Simulation summary

- Sc3S4 [#139]: r2SCAN+D3(BJ) volume 19 Å³/atom
- LaInTe2 [#160], -2% [11-20] uniaxial strain: DFT-LDA volume 34 Å³/atom
- HgZn4STe4 [#160], +0.5% [1-100] uniaxial strain: Stillinger-Weber (force field) volume 27 Å³/atom
- Mn2CoGe [F-43m]: HSE (remark: doubtful: the run may have ended in a false, metastable or unconverged electronic or spin state) volume 13 Å³/atom
- YScCTe [#186]: mBEEF volume 20 Å³/atom
- YCu3AgZn2 [Fmm2]: r²SCAN volume 15 Å³/atom
- Hf2ZrN [#71]: SevenNet-l3i5 (machine-learned potential) volume 18 Å³/atom
- Cd2AuAg [#225]: PET-OMAD-S (machine-learned potential) volume 18 Å³/atom [measured: volume = 18.35 Å³/atom (diffraction)]
- L12 Pt3Cd, (001) plane strained biaxially by +0.8%: HSE volume 16 Å³/atom
- Fe3MgSn2 [#191]: MACE-MPA-0 (machine-learned potential) volume 18 Å³/atom
- MgLi2SnTe4 [#82]: PET-OMAD-S (machine-learned potential) volume 32 Å³/atom
- Cs4Cu3Ag [#25]: r²SCAN volume 40 Å³/atom
- Ti2InGa [#123]: LAK volume 18 Å³/atom
- RuB2-type osmium diboride, (001) plane strained biaxially by +2%: AM05 volume 9 Å³/atom [measured: unstrained OsB2 (Pmmn): volume = 9.14 Å³/atom (diffraction)]
- Co3Ni [#221], under 6 GPa pressure: r²SCAN volume 10 Å³/atom
- Zr3IrCuNiAl3 [P-6]: r²SCAN volume 17 Å³/atom
- LiTlI2 [Cmcm]: DFT-LDA volume 33 Å³/atom
- PtPdPb [#12]: r²SCAN volume 18 Å³/atom
- MoAl [#227]: vdW-DF3-opt1 volume 15 Å³/atom
- Ba2GaTaO6 [Fm-3m]: B1WC volume 13 Å³/atom
- V2AlC MAX phase [P63/mmc]: SOGGA volume 12 Å³/atom
- MnVCo6In4 [#12]: GAM (remark: doubtful) volume 15 Å³/atom
- cesium tribromide (CsBr3) [#2]: r2SCAN+SOC volume 48 Å³/atom
- wurtzite beryllium oxide [#186], +1% [11-20] uniaxial strain: MACE-MPA-0 (machine-learned potential) volume 7 Å³/atom [measured: unstrained BeO (P63mc): volume = 6.90 Å³/atom (diffraction)]